{"formula": "VKHCl2", "sg": "Cmcm", "xc": "r2SCAN+U+rVV10", "computed smallest direct band-gap energy E_g,dir [eV]": 3.23}
{"formula": "Sn2FeF6", "sg": "C2", "xc": "r2SCAN+U", "maximum atomic magnetic moment μ_max [μ_B]": 3.50, "saturation magnetisation μ_0M_s [T]": 0.00, "energy gain of the FM state over the most stable alternative spin configuration [meV per magnetic atom]": -1}
{"formula": "LiMgF3", "sg": "R3c", "xc": "DFT-r2SCAN", "density [g/cm3]": 2.97, "energy relative to competing phases [meV/atom]": 13, "E_coh [eV/atom]": 4.74}
{"formula": "Cr2Mn3I12", "sg": "R-3", "xc": "r2SCAN+U+rVV10", "computed smallest direct band-gap energy E_g,dir [eV]": 0.63}
{"formula": "Heusler SnNi2Mg", "xc": "DFT-r2SCAN", "density [g/cm3]": 7.58, "energy relative to competing phases [meV/atom]": 14, "E_coh [eV/atom]": 3.80, "D(E_F) [per eV per atom]": 0.48}
{"formula": "In2PbS4", "sg": "Pnma", "xc": "r2SCAN+rVV10", "magnetic moment per atom [μB per atom]": 0.00}
{"formula": "La2PI", "sg": "P63/mmc", "xc": "r2SCAN+rVV10", "density [g/cm3]": 5.86, "E_coh [eV/atom]": 5.07, "D(E_F) [per eV per atom]": 0.36}
{"formula": "Pb5I2F8", "sg": "R3m", "xc": "DFT-HSE06", "computed band gap [eV]": 3.73}
{"formula": "OsCuO3", "sg": "R-3", "xc": "DFT-r2SCAN", "volume per atom [Å³/atom]": 10.9}
{"formula": "Yb2SrO3", "sg": "P-3m1", "xc": "r2SCANh", "computed band gap [eV]": 0.12}
{"formula": "OsK3N3", "sg": "C2/c", "xc": "r2SCAN+rVV10", "magnetic moment per atom [μB per atom]": 0.00}
{"formula": "Ti4O5", "sg": "I4/m", "xc": "a test of r2SCAN+U's magnetic order (no splitting calculated)", "mean altermagnetic spin-splitting energy calculated with the HSE06 hybrid functional [eV]": 0.000}
{"formula": "Pt5Hf", "sg": "F-43m", "xc": "DFT-r2SCAN", "volume per atom [Å³/atom]": 16.6}
{"formula": "YZnAlSi2", "sg": "P3m1", "xc": "DFT-r2SCAN", "density [g/cm3]": 3.98, "E_coh [eV/atom]": 4.12, "D(E_F) [per eV per atom]": 0.18}
{"formula": "elemental selenium", "sg": "R-3", "xc": "DFT-HSE06", "computed smallest direct band-gap energy E_g,dir [eV]": 2.28, "measured": "Se (P3221): smallest direct gap 1.95 eV (at an unstated temperature)"}
{"formula": "La3Ni4Zn4", "sg": "Immm", "xc": "DFT-PBE", "incompressibility [GPa]": 75}
{"formula": "NaRbSe", "sg": "P4/nmm", "xc": "r2SCAN+rVV10", "volume per atom [Å³/atom]": 30.4}
{"formula": "IrZr2", "sg": "Pnma", "xc": "DFT-r2SCAN", "volume per atom [Å³/atom]": 20.5}
{"formula": "vacancy-ordered double perovskite cesium hexabromohafnate", "sg": "Fm-3m", "xc": "an optimally tuned hybrid (PBE-based)", "tuned fraction of short-range exact exchange [%]": 45.2, "⟨r²⟩ − ⟨r⟩² of the Wannier function used for tuning [Å²]": 2.23}
{"formula": "InNaK2P2", "sg": "Ibam", "xc": "HSEsol", "formation energy from the elements [eV/atom]": -0.50}
{"formula": "half-Heusler SnPdHf", "xc": "DFT-r2SCAN", "formation energy from the elements [eV/atom]": -0.77}
{"formula": "LuSI", "sg": "Pmmn", "xc": "DFT-PBE", "magnetic moment per atom [μB per atom]": 0.00}
{"formula": "Ge2SeS", "sg": "R3m", "xc": "a fit to the RPA's screening (on r2SCAN's bands)", "inverse screening length [Å⁻¹]": 1.22}
{"formula": "Mn3RhIr4", "sg": "Cmmm", "xc": "DFT-r2SCAN", "maximum atomic magnetic moment μ_max [μ_B]": 3.45, "saturation magnetisation μ_0M_s [T]": 0.27, "absolute spin polarisation at the Fermi level [%]": 46, "energy gain of the FM state over the most stable alternative spin configuration [meV per magnetic atom]": -196}